Calculated properties

| Crystal | Symmetry | System | Method | Remark | Result | experiment |
|---|---|---|---|---|---|---|
| delafossite CuInO2 | R-3m | - | vdW-DF-cx | doubtful: the gap is so narrow that the bands may be inverted | reciprocal of the direction-averaged inverse hole effective mass 3.661 m0 | - |
| β′-CuZn | - | 4 GPa | PBEsol | - | lattice parameter along the a axis 2.883 Å; mass per unit volume 8.932 g/cm^3; average nearest-neighbor distance 2.497 Å; shortest Zn–neighbor distance in the first coordination shell 2.497 Å; distance from zinc to the furthest atom in its first coordination sphere 2.497 Å; volume change -2.683 % | CuZn (zhanghengite, Pm-3m) at ambient pressure: density = 8.32 g/cm³ (calculated from X-ray cell); CuZn (β' (β-brass), CsCl type, Pm-3m) at ambient pressure: a = 2.95 Å (298 K) |
| TiTaCu2 | P-6m2 | - | r2SCAN+SOC | doubtful: it includes the strain energy of another functional's geometry | E_form 0.2 eV/atom | - |
| Zn₂SSe | #156 | (0001) in-plane biaxial strain of -1% | MACE-MPA-0 (machine-learned potential) | - | E(ε) − E(0) 1.837 meV/atom; half-trace of the in-plane stress tensor (compression negative) -1.359 GPa | - |
| Pt₃Cu | #187 | - | PBEsol | - | mass per unit volume 18.83 g/cm^3; average nearest-neighbor distance 2.652 Å; lattice parameter along the a axis 2.704 Å; lattice parameter c 9.033 Å; ⟨d⟩ from the Pt site to its 12 NNs 2.744 Å | - |
| Sr₄SeS₃ | #221 | - | PBEsol | - | static dielectric constant ε0 12 | - |
| A15 V₃Sb | #223 | - | PW91 | doubtful | density of states within about 0.2 eV of the Fermi energy 0.564 states/eV per atom | - |
| hexagonal close-packed La | - | 8 GPa | MACE-MPA-0 (machine-learned potential) | - | cell volume per atom 30 Å³ per atom | La (Fm-3m) at ambient pressure: volume = 37.30 Å³/atom (diffraction) |
| L11 NiCu | - | - | PBEsol | - | lattice parameter along the a axis 2.471 Å; lattice parameter c 12.20 Å; mass per unit volume 9.440 g/cm^3; average nearest-neighbor distance 2.471 Å | - |
| MoP₂ | #191 | - | PBEsol | - | density of states within about 0.2 eV of the Fermi energy 0.610 states/eV per atom; Fermi-surface average of vF 5.862 10⁵ m/s | - |
| AlIn₃N₄ | #215 | - | PBE0@PBE | - | theoretical Eg^dir 2.127 eV | - |
| C54 TiSi₂ | - | 2 GPa | optB88-vdW | - | cell volume per atom 14 Å³ per atom | TiSi2 (Fddd) at ambient pressure: volume = 14.14 Å³/atom (diffraction) |
| tetragonal PtS | - | ε_[001] = -0.75%, uniaxial | HSE06 | - | theoretical band gap Eg 1.7 eV | unstrained PtS (P42/mmc): optical gap = 0.8 eV (300 K, direct) |
| wurtzite GaP | P63mc | - | PBEsol | - | mass per unit volume 4.163 g/cm^3; average nearest-neighbor distance 2.351 Å; lattice parameter along the a axis 3.832 Å; lattice parameter c 6.317 Å; ⟨d⟩ from the Ga site to its 4 NNs 2.354 Å | GaP (P63mc): a = 3.842, c = 6.335 Å (nanostructure, synchrotron X-ray diffraction); GaP (cubic -43m, F-43m): density = 4130 kg/m³ |
| PtHg₂ | #123 | - | WC | - | density of states within about 0.2 eV of the Fermi energy 0.301 states/eV per atom; Fermi-surface average of vF 10.27 10⁵ m/s | - |
| Zn₂STe | #115 | - | PBEsol | - | cell volume per atom 23 Å³ per atom | - |